r²SCAN run on monoclinic HfO₂ (P2₁/c), under uniaxial strain of -1.2% in the [100] direction finished: unit-cell parameter a = 5.032 Å, b-axis length = 5.183 Å, lattice parameter c = 5.268 Å, crystallographic density D_x = 10.30 g cm⁻³, mean nearest-neighbor separation = 2.063 Å, shortest center-to-vertex distance in the O coordination polyhedron = 2.031 Å; vs observed: HfO2 (P21/c): a = 5.116, b = 5.172, c = 5.295 Å (on the paper's own axes); unstrained HfO2 (monoclinic, baddeleyite type, P21/c): density 10.108 g/cm³ (298 K, X-ray density)
r2SCAN+D3(BJ) run on cubic F₄Si (I4̄3m), pressurized to 6 GPa finished: unit-cell parameter a = 4.894 Å, crystallographic density D_x = 2.949 g cm⁻³, mean nearest-neighbor separation = 1.555 Å, shortest center-to-vertex distance in the Si coordination polyhedron = 1.555 Å, d_max from Si to its first coordination shell = 1.555 Å; vs observed: F4Si (cubic, I-43m) at ambient pressure: a = 5.421 Å, density 2.12 g/cm³
r²SCAN run on tetragonal ordered Mg₀.₅Cd₀.₅Te (P4̄m2), -1.5% equibiaxial strain in (001) finished: unit-cell parameter a = 4.542 Å, lattice parameter c = 6.612 Å, crystallographic density D_x = 4.771 g cm⁻³, mean nearest-neighbor separation = 2.798 Å, shortest center-to-vertex distance in the Cd coordination polyhedron = 2.832 Å, d_max from Cd to its first coordination shell = 2.832 Å
r²SCAN run on orthorhombic Au₂SSe₃Tl₂ (Amm2), under uniaxial strain of +1.2% in the [010] direction finished: unit-cell parameter a = 3.619 Å, b-axis length = 11.04 Å, lattice parameter c = 10.94 Å, crystallographic density D_x = 8.151 g cm⁻³, mean nearest-neighbor separation = 2.688 Å, shortest center-to-vertex distance in the S coordination polyhedron = 2.393 Å
HSE06 run on monoclinic magnesium lead tin telluride MgPb₃Sn₂Te₆ (C2/m), pressurized to 4 GPa finished: unit-cell parameter a = 19.16 Å, b-axis length = 4.387 Å, lattice parameter c = 8.806 Å, crystallographic density D_x = 7.616 g cm⁻³, mean nearest-neighbor separation = 3.041 Å
r²SCAN run on orthorhombic titanium silicide Ti₅Si (Cmmm) finished: unit-cell parameter a = 3.907 Å, b-axis length = 12.98 Å, lattice parameter c = 3.813 Å, crystallographic density D_x = 4.593 g cm⁻³, mean nearest-neighbor separation = 2.731 Å, average distance between Si and its 12 nearest neighbours = 2.815 Å
r²SCAN run on hexagonal intermetallic Ru₂Ni (P6̄2m) finished: unit-cell parameter a = 4.584 Å, lattice parameter c = 4.154 Å, crystallographic density D_x = 11.46 g cm⁻³, mean nearest-neighbor separation = 2.574 Å
r²SCAN run on tetragonal Br₅Cs₂HfI (I4mm), under uniaxial strain of -2% in the [110] direction finished: unit-cell parameter a = 7.841 Å, lattice parameter c = 11.21 Å, crystallographic density D_x = 4.679 g cm⁻³, mean nearest-neighbor separation = 2.932 Å, shortest center-to-vertex distance in the Hf coordination polyhedron = 2.608 Å, d_max from Hf to its first coordination shell = 2.878 Å
r²SCAN run on rhombohedral ordered In₀.₄Ga₀.₆Sb (R3m) finished: unit-cell parameter a = 4.456 Å, lattice parameter c = 54.75 Å, crystallographic density D_x = 5.542 g cm⁻³, mean nearest-neighbor separation = 2.691 Å
r²SCAN run on orthorhombic cobalt zirconium tantalum silicide Co₄ZrTaSi₄ (Cmmm), +1.6% equibiaxial strain in (001) finished: unit-cell parameter a = 5.250 Å, b-axis length = 9.773 Å, lattice parameter c = 5.125 Å, crystallographic density D_x = 7.833 g cm⁻³, mean nearest-neighbor separation = 2.345 Å, shortest center-to-vertex distance in the Ta coordination polyhedron = 2.824 Å
r²SCAN run on orthorhombic scandium hafnium nitride Sc₂HfN (Immm), -1.2% equibiaxial strain in (001) finished: unit-cell parameter a = 3.264 Å, b-axis length = 4.326 Å, lattice parameter c = 10.10 Å, crystallographic density D_x = 6.579 g cm⁻³, mean nearest-neighbor separation = 2.201 Å, shortest center-to-vertex distance in the N coordination polyhedron = 2.163 Å
r²SCAN run on YScAl2N4 (C2/m) finished: unit-cell parameter a = 10.18 Å, b-axis length = 3.084 Å, lattice parameter c = 5.532 Å, crystallographic density D_x = 4.721 g cm⁻³, mean nearest-neighbor separation = 2.105 Å, angle between the a and c axes of the conventional cell = 98.80 deg
PBEsol run on InGaAsSb (R3m) finished: unit-cell parameter a = 4.311 Å, lattice parameter c = 42.45 Å, crystallographic density D_x = 5.561 g cm⁻³, mean nearest-neighbor separation = 2.590 Å
r²SCAN run on delafossite CuGaO₂ (R3̄m), under uniaxial strain of +0.8% in the [0001] direction finished: unit-cell parameter a = 2.959 Å, lattice parameter c = 17.29 Å, crystallographic density D_x = 6.281 g cm⁻³, mean nearest-neighbor separation = 1.894 Å, shortest center-to-vertex distance in the Cu coordination polyhedron = 1.862 Å, d_max from Cu to its first coordination shell = 1.862 Å; vs observed: unstrained CuGaO2 (R-3m): density 6.034 g/cm³ (X-ray); unstrained CuGaO2 (delafossite, R-3m): a = 2.977, c = 17.171 Å
PBEsol run on trigonal intermetallic AuSnBi (P3m1) finished: unit-cell parameter a = 4.203 Å, lattice parameter c = 5.105 Å, crystallographic density D_x = 11.15 g cm⁻³, mean nearest-neighbor separation = 2.789 Å
r²SCAN run on tetragonal Al₄AsS₃ (I4/mmm), under uniaxial strain of +2.4% in the [001] direction finished: unit-cell parameter a = 5.146 Å, lattice parameter c = 10.59 Å, crystallographic density D_x = 3.306 g cm⁻³, mean nearest-neighbor separation = 2.573 Å, shortest center-to-vertex distance in the S coordination polyhedron = 2.573 Å, d_max from S to its first coordination shell = 2.667 Å
r²SCAN run on orthorhombic Hg₃S₂Te₂Zn (Pmm2), +1.2% equibiaxial strain in (001) finished: unit-cell parameter a = 4.359 Å, b-axis length = 4.421 Å, lattice parameter c = 12.01 Å, crystallographic density D_x = 7.081 g cm⁻³, mean nearest-neighbor separation = 2.618 Å, shortest center-to-vertex distance in the S coordination polyhedron = 2.444 Å
rVV10 run on rhombohedral Sb₄Se₃ (R3̄m), pressurized to 3 GPa finished: unit-cell parameter a = 4.166 Å, lattice parameter c = 38.83 Å, crystallographic density D_x = 6.178 g cm⁻³, mean nearest-neighbor separation = 2.886 Å, shortest center-to-vertex distance in the Sb coordination polyhedron = 2.848 Å, d_max from Sb to its first coordination shell = 3.018 Å
r²SCAN run on wolframite-type O₄ScTa, under uniaxial strain of -2% in the [100] direction finished: unit-cell parameter a = 4.710 Å, b-axis length = 5.743 Å, lattice parameter c = 5.144 Å, crystallographic density D_x = 6.920 g cm⁻³, mean nearest-neighbor separation = 1.950 Å, shortest center-to-vertex distance in the Sc coordination polyhedron = 2.072 Å
HSE06 run on trigonal AlAs₂In₃P₂ (P3m1), under uniaxial strain of -1.5% in the [11̄00] direction finished: unit-cell parameter a = 4.116 Å, lattice parameter c = 13.74 Å, crystallographic density D_x = 4.756 g cm⁻³, mean nearest-neighbor separation = 2.523 Å, shortest center-to-vertex distance in the P coordination polyhedron = 2.467 Å, d_max from P to its first coordination shell = 2.572 Å
r²SCAN run on cubic titanium indium oxide Ti₃InO (Pm3̄m) finished: unit-cell parameter a = 4.203 Å, crystallographic density D_x = 6.139 g cm⁻³, mean nearest-neighbor separation = 2.275 Å, average distance between Ti and its 2 nearest neighbours = 2.101 Å
PBEsol run on trigonal Eu₂O₂S (P3̄m1) finished: unit-cell parameter a = 3.840 Å, lattice parameter c = 6.638 Å, crystallographic density D_x = 7.210 g cm⁻³, mean nearest-neighbor separation = 2.413 Å, average distance between S and its 6 nearest neighbours = 2.895 Å; vs observed: a = 3.87, c = 6.68 Å (hexagonal), density 7.04 g/cm³ (hexagonal)
r²SCAN run on monoclinic intermetallic TiCr₅ (C2/m) finished: unit-cell parameter a = 8.681 Å, b-axis length = 4.064 Å, lattice parameter c = 4.985 Å, crystallographic density D_x = 7.093 g cm⁻³, mean nearest-neighbor separation = 2.465 Å, angle between the a and c axes of the conventional cell = 125.0 deg
HSE06 run on monoclinic NOP (Cc) finished: unit-cell parameter a = 6.615 Å, b-axis length = 6.623 Å, lattice parameter c = 4.638 Å, crystallographic density D_x = 2.643 g cm⁻³, mean nearest-neighbor separation = 1.569 Å, angle between the a and c axes of the conventional cell = 131.1 deg